Computed values

Q: What does DFT-PBE give for In2Ba3O6 in I4/mmm ([001] axis strained uniaxially by +2.4%)?
A: The ΔE vs. the undeformed cell is 3.630 meV per atom and the tension-positive uniaxial stress is 2.655 GPa.

Q: What does DFT-HSE06 give for LuLaO3 in P3m1 (using the LaGdO3 cell parameters)?
A: The calculated electronic band gap is 5.68 eV.
Experimentally, LuLaO3 (Pnma) has an optical gap of 5.6 eV (at an unstated temperature, on a single crystal).

Q: What does DFT-PBE give for Ga2Mn3V3N2 in P-4m2 ((110) biaxial strain, ε = -0.5%)?
A: The strain perpendicular to the (110) plane is 0.444 %.

Q: What does PBE+D3(BJ) give for CdMgPI in P3m1 ((0001) biaxial strain, ε = -0.5%)?
A: The wavenumber of the lowest-lying optical phonon at the Brillouin zone centre (negative if imaginary) is 32.46 cm-1.

Task: estimate the PW91 result for Al2NiCo in Pmn21.
Answer: electronic density of states near the Fermi level (within about 0.2 eV) 0.680 states/eV per atom

Task: estimate the DFT-PBE result for a 2D slab of GeS.
Answer: mean distance to the closest neighbouring atom 2.424 Å, thickness excluding van der Waals radii 2.569 Å, a 3.636 Å, b lattice parameter 4.522 Å and mean Ge-site bond distance (CN = 3) 2.448 Å

Task: estimate the DFT-r2SCAN result for AuNaBr2 in R-3m (remark: doubtful).
Answer: hole conductivity effective mass (directional harmonic mean) 1.071 mₑ

Q: What does GFN1-xTB (tight binding) give for ZrS2 in P21/c?
A: The volume is 21.1 Å³ per atom.

Task: estimate the PBE0@PBE result for Au2S in Pn-3m.
Answer: calculated lowest direct bandgap 3.555 eV

Task: estimate the PET-OMAD-S (machine-learned potential) result for ZnMg2O3 in P-3m1 ((0001) biaxial strain, ε = +1%).
Answer: volume 11.3 Å³ per atom

Task: estimate the GFN1-xTB (tight binding) result for Mo2WS4Se2 in Cm (uniaxial strain ∥ [010]: +1.5%, transverse dimensions constant).
Answer: hole conductivity effective mass (directional harmonic mean) 1.206 mₑ

Task: estimate the PBE+D4 result for InTe in P-6m2 (under biaxial strain of +1.5% in the (0001) plane, other dimensions fixed) (remark: without LO-TO splitting).
Answer: highest phonon wavenumber at q = 0 (without LO–TO splitting) 196 cm-1

Q: What does MACE-MPA-0 (machine-learned potential) give for WNbS3Se in P3m1 (remark: doubtful: it includes the strain energy of another functional's geometry)?
A: The enthalpy of formation is -0.82 eV/atom.

Q: What does DFT-r2SCAN give for Zn2MgO3 in P63mc?
A: The bulk modulus B0 is 141 GPa.

Q: What does DFT-r2SCAN give for Zr2LaNaO6 in Pmma (Pmma ordering, 67% unlike pairs)?
A: The enthalpy of formation is -3.52 eV/atom.

Q: What does PET-MAD-S 1.6 (machine-learned potential) give for SbTe3 in R3m?
A: The volume is 31.5 Å³ per atom.

Q: What does MACE-MPA-0 (machine-learned potential) give for Pt2GeSi in Pmc21 ((001) biaxial strain, ε = -1%)?
A: The volume is 15.8 Å³ per atom.

Task: estimate the r2SCAN+D3(BJ) result for CuBiOCl2 in Cmcm (remark: doubtful).
Answer: hole conductivity effective mass (directional harmonic mean) 2.342 mₑ

Q: What does GW (G0W0@PBE) give for monoclinic InSe?
A: The calculated lowest direct bandgap is 1.525 eV.
Measurements on InSe (rhombohedral, R3m) find a smallest direct gap of 1.35 eV.

Q: What does PET-OMAD-S+D3(BJ) (machine-learned potential) give for Na2TeCl3Br3 in R3m?
A: The wavenumber of the lowest-lying optical phonon at the Brillouin zone centre (negative if imaginary) is -64.06 cm-1.

Q: What does DFT (LDA) give for SnGe in I-4m2?
A: The electronic density of states near the Fermi level (within about 0.2 eV) is 0.461 states/eV per atom.

Task: estimate the PBEsol+D3(BJ) result for GeCSi2O8 in P3 (pressurized to 5 GPa).
Answer: calculated lowest direct bandgap 4.331 eV

Task: estimate the DFT-PBEsol result for SnGeSi8 in R3m (-0.75% biaxial strain in the (0001) plane).
Answer: calculated electronic band gap 0.00 eV

Task: estimate the PET-OMAD-S (machine-learned potential) result for CuIr2 in I4/mcm ((001) biaxial strain, ε = +2%).
Answer: ΔE vs. the undeformed cell 13.23 meV per atom and average in-plane stress (σxx + σyy)/2 (tensile > 0) 7.829 GPa